Simulation summary

At the MACE-MPA-0 (machine-learned potential) level, ordered Hf2TiSi0.5Ge1.5 [Amm2, #38] (-2.4% [100] uniaxial strain) shows an average volume per atom of 17.5 Å³/atom. At the SevenNet-0 (machine-learned potential) level, CoCu11 [C2/m, #12] (+1.5% biaxial strain parallel to (010)) shows a strain energy of 2.962 meV per atom and an average of the two in-plane principal stresses (tension taken as positive) of 2.704 GPa. At the PET-MAD-S 1.6+D3(BJ) (machine-learned potential) level, GeSn2S4Se2 [C2/m, #12] shows an average volume per atom of 23.0 Å³/atom. At the PET-OMat-S (machine-learned potential) level, Ti2MnFe [Pm-3m] shows an average volume per atom of 13.1 Å³/atom. At the r²SCAN level, PdNi2B [Cmcm, #63] (+1% biaxial strain parallel to (001), zero out-of-plane strain) shows a spectral reflectance at 589 nm of 63.60 %, an optical constant n at 589 nm of 2.201, an extinction coefficient k at 589 nm of 3.734, an optical constant n at 193 nm of 1.523 and an extinction coefficient k at 193 nm of 1.772. At the PBEsol level, K2Na2PoTe [P4/nmm, #129] shows a Hill-averaged shear modulus GH of 9.27 GPa, a Hill Young's modulus EH of 23.54 GPa, a second-order elastic constant C11 of 31.80 GPa, a second-order elastic constant C12 of 6.04 GPa and a second-order elastic constant C13 of 12.48 GPa. At the WC level, RhAgCuAl5 [P3m1, #156] shows an electronic DOS in a window of about ±0.2 eV centered on the Fermi energy of 0.344 states/eV per atom. At the HSE06+D3 level, C8H8ClNO6 [P-1, #2] shows an average volume per atom of 10.1 Å³/atom. In the lab, it shows a volume of 10.37 Å³/atom (223 K, diffraction). According to r²SCAN, PbHgS2 [P3m1] has an average volume per atom of 30.5 Å³/atom. At the PBEsol level, Mo2TiSi2C5 [P3m1] shows an average volume per atom of 11.8 Å³/atom. At the PET-OMAD-S (machine-learned potential) level, Cu2ScAlSe4 [Aem2] (remark: without LO-TO splitting) shows a maximum zone-center phonon frequency (no LO-TO splitting) of 377 cm^-1. At the TM level, ordered Mg0.5Zn0.375Cd0.125Se [C2, #5] (remark: doubtful: it includes the strain energy of another functional's geometry) shows an enthalpy of formation of -0.90 eV per atom. At the mBEEF level, Pt2Pd3Si4 [P3m1, #156] shows an average volume per atom of 15.7 Å³/atom. At the HSE06+D3(BJ) level, RePtS2Se2 [Cm, #8] shows an electronic DOS in a window of about ±0.2 eV centered on the Fermi energy of 0.475 states/eV per atom. At the HSE06 level, Ba2BiTaO6 [C2/m, #12] (+3% biaxial strain parallel to (010)) shows a lattice parameter a of 10.75 Å, a cell parameter along the b axis of 5.892 Å, a cell length c of 6.276 Å, a ρ_calc of 7.779 g/cm^3, an average nearest-neighbor distance of 2.196 Å and a min. Ba–1NN distance of 2.789 Å. According to HISS, SrMnGa [P4/nmm, #129] has an electronic DOS in a window of about ±0.2 eV centered on the Fermi energy of 0.257 states/eV per atom, a spin polarization near EF of 99.75 % and a largest atomic spin magnetic moment of 4.247 Bohr magnetons.